DFT-LDA predicts that ordered BaCaSnAs0.5P1.5 (No. 8) has a calculated band gap of 0.34 eV.
HSE12s predicts that the (101) face of CaSc2In3 intermetallic (No. 123) (thickness t = 13.6 Å) has a density of states within about 0.2 eV of the Fermi level of 0.523 states/eV per atom.
GGA-PBEsol predicts that a neutral Y antisite on the W site (Y_W) in yttrium tungsten nitride YWN3 (No. 161) (simulation box of 40 atoms) has a net spin moment of the cell of 1.009 μB and a largest spin moment on one atom of 0.086 μB.
r2SCAN+rVV10 predicts that a Ba dopant on a K site (Ba_K) (site 2 of 2) in potassium lead mercury chloride K2PbHgCl6 (No. 146) (substitution level 1/6) has a net spin moment of the cell of 1 μB and a largest spin moment on one atom of 0.405 μB.
HISS gives a Li dopant on a W site (Li_W) in hafnium tungsten silicide HfWSi (No. 62) (substitution level 1/8) a density of states within about 0.4 eV of the Fermi level of 0.267 states/eV per atom.
GGA-PBEsol predicts that the (110) surface of Pt4Au5 (I4/mmm) (6.0 Å film) has a work function of 5.73 eV.
r²SCAN predicts that the tantalum germanide Ta8Ge5 (No. 166) has a density of states within about 0.4 eV of the Fermi level of 0.541 states/eV per atom.
GGA-PBEsol gives a film, in (110) orientation, of ErPd2Sn intermetallic (approximately 9 Å thick) a work function of 3.24 eV.
r²SCAN gives CaAu2Al (P63/mmc) a density of states within about 0.4 eV of the Fermi level of 0.366 states/eV per atom.
rVV10 gives a neutral Pt vacancy defect (Vac_Pt) (site 4 of 4) in ordered PtS0.25SeTe0.75 (No. 6) (24-site supercell, all Δμ = 0 relative to the elemental phases) a formation energy of 2.29 eV.
PET-MAD-S 1.6 (machine-learned potential) gives beta-W-type Nb3In a volume of 18.8 Å³/atom. In the lab, Nb3In (Pm-3n) shows a volume of 18.64 Å³/atom (diffraction).
LDA (VWN) predicts that Pb5SSe4 (I4/m) (remark: doubtful: the gap is so narrow that the bands may be inverted) has a hole mass (harmonic mean over directions) of 0.112 m_e.
DFT-LDA gives the (11-20) surface of SrAgIn2 (R-3m) (9.3 Å film) a work function of 3.91 eV.
PBEsol+DMFT gives a neutral O vacancy (site 2 of 2) in MnZnTi2O6 (R3) (40-atom cell) a largest lasting moment of a d shell in the paramagnet of 4.788 μB and a largest instantaneous moment of a d shell of 4.811 μB.
vdW-DF2 gives ordered W0.5Mo0.5SeTe (No. 12) a volume of 26.5 Å³/atom.
r²SCAN predicts that a Zr dopant on a Ta site (Zr_Ta) in Ta2MoMn intermetallic (No. 123) (substitution level 1/16) has a substitution energy of 0.58 eV.